We ran HSE06 on Zn2SrAs2 (space group P-3m1, No. 164) and found that its calculated bandgap is 1.1 eV.

We ran HSE06 on scheelite-type ZnCaF4 and found that its calculated bandgap is 7.8 eV.

We ran HSE06 on Mg4YbTe5 (space group I-4, No. 82) and found that its calculated bandgap is 2.5 eV.

When WTiNa2O4 (space group Pmma, No. 51) is calculated with HSE06, the calculated bandgap is 1.9 eV.

When Sn3TlAuK4 (space group Cc, No. 9) is calculated with HSE06, the calculated bandgap is 0.7 eV.

When 10H-SiC (space group P3m1, No. 156) is calculated with PBE, the calculated bandgap is 2.0 eV. As measured, SiC (3C) has a band gap of 2.3 eV (indirect; same value listed for 0 K and room temperature).

When NdNaSe2 (space group R-3m, No. 166) is calculated with HSE06 (remark: 4f levels left out), the calculated bandgap is 2.5 eV.

When Mg4LaRbAs4 (space group C2/c, No. 15) is calculated with HSE06, the calculated bandgap is 1.7 eV.

We ran r²SCAN on Ni2La9Te8 (space group P-3m1, No. 164) (spin polarisation off) and found that its calculated bandgap is 0.0 eV.

When Co2Be3Si (space group I4/mmm) is calculated with r²SCAN, the calculated bandgap is 0.0 eV.

When ordered Ta0.5Nb0.5B (space group Pmmn, No. 59) is calculated with PBE, the calculated bandgap is 0.0 eV.

When Ca3Na2Si6O16 (space group P-1, No. 2) is calculated with an optimally tuned hybrid, the calculated bandgap is 8.2 eV.

We ran HSE06 on GaLi3As2 (space group I-42d, No. 122) and found that its calculated bandgap is 1.8 eV.

When KSbS2 (space group C2/c, No. 15) is calculated with HSE06, the calculated bandgap is 2.3 eV. Measurements on it find a band gap of 1.67 eV (polycrystal, 300 K, database entry flagged as not calculated).

When SnHfS3 (space group Pnma, No. 62) is calculated with HSE06, the calculated bandgap is 1.7 eV.

We ran HSE06 on Al4AgBS8 (space group F-43m, No. 216) and found that its calculated bandgap is 0.8 eV.